Compound & Space group & Case & lab value & Method & Remark & E_form [eV atom⁻¹] \\
\hline
Ba2Pt6GeAs & R-3m, rhombohedral & - & - & r²SCAN+SOC & doubtful: it includes the strain energy of another functional's geometry & -0.69 \\
SiTe & Cmc2_1, orthorhombic & sheet, 1 layer & - & r²SCAN+D3(BJ) & - & 0.05 \\
ZrSc2Pt3Zn3 & Amm2, orthorhombic & - & - & PET-OMAD-S (machine-learned potential) & - & -0.88 \\
CdHgS2 & I-42d & - & - & HSE06 & - & -0.52 \\
Na2Cu2ZrS4 & C2/m & - & - & AM05 & doubtful: it includes the strain energy of another functional's geometry & -1.04 \\
rutile MgF2 & P42/mnm & - & formation enthalpy -1124 kJ/mol (quoted CODATA key value) & LDA & doubtful: it includes the strain energy of another functional's geometry & -3.82 \\
ordered Al1.5Ga0.5Te5 & P1, triclinic & - & - & PET-OMAD-S+D3(BJ) (machine-learned potential) & - & -0.22 \\
Zr3Pt2AuAl3 & P-62m, hexagonal & - & - & rVV10 & doubtful: it includes the strain energy of another functional's geometry & -0.83 \\
ordered Al0.5Ga1.5Te5 & Cm, monoclinic & - & - & rev-vdW-DF2 & - & -0.24 \\
ordered Ba0.5Sr0.5Al & Cmcm, orthorhombic & - & - & PBEsol & - & -0.17 \\
HfZrO3 & C2/m, monoclinic & - & - & r2SCAN & - & -3.17 \\
Sn3ZnO4 & Amm2, orthorhombic & sheet, 1 layer & - & SevenNet-0+D3(BJ) (machine-learned potential) & - & -1.22 \\
Sr2TcO4 & I4/mmm, tetragonal & - & - & r²SCAN+rVV10 & doubtful: it includes the strain energy of another functional's geometry & -2.62 \\
Hf2TaRu & P4/mmm & - & - & r2SCAN & - & -0.35 \\
TiSiNbGe3 & C2, monoclinic & - & - & r2SCAN & - & -0.39 \\
Ca4Cu2S3O3 & C2, monoclinic & - & - & HSE06 & doubtful: it includes the strain energy of another functional's geometry & -1.75 \\
InGa2Al2P5 & I-4m2, tetragonal & - & - & PBEsol & - & -0.42 \\
SrAg3Ga & I4mm, tetragonal & - & - & r2SCAN & - & -0.23 \\
thortveitite-type Sc2Ge2O7 & - & - & - & LDA & doubtful: it includes the strain energy of another functional's geometry & -2.86 \\
La3YZn3Ga & R3m, rhombohedral & - & - & r²SCAN+SOC & doubtful: it includes the strain energy of another functional's geometry & -0.41 \\
Ag3Pd3InSb & Imm2, orthorhombic & - & - & PBEsol & - & -0.21 \\
hexagonal perovskite Ba5Nb4O15 & - & - & - & optB88-vdW & doubtful: it includes the strain energy of another functional's geometry & -3.31 \\
Sc4RhInGa2 & R-3m & - & - & optPBE-vdW & doubtful: it includes the strain energy of another functional's geometry & -0.62 \\
ZrIr & Cmcm & - & - & PBEsol & - & -0.85 \\
Zr2PdPt3Si4 & C222, orthorhombic & - & - & PBEsol & - & -0.89 \\
Sn4PtS8Se2 & P3m1 & - & - & r²SCAN+rVV10 & doubtful: it includes the strain energy of another functional's geometry & -0.55 \\
CsRbLa2O4 & P-6m2, hexagonal & - & - & PBEsol & - & -2.64 \\
Zr3TaSe8 & C2/m, monoclinic & - & - & PET-MAD-S 1.6 (machine-learned potential) & doubtful: it includes the strain energy of another functional's geometry & -1.39 \\
ZrSn2Se6 & R-3, rhombohedral & sheet, 1 layer & - & rVV10 & - & -0.47 \\
GaAl2B2As5 & R3m, rhombohedral & - & - & r2SCAN & - & -0.18 \\
Ti3Pt4Si4 & Immm & - & - & HSE06 & - & -0.99 \\
Nb2TiSnS4Se4 & C2/m & - & - & LDA & - & -0.90 \\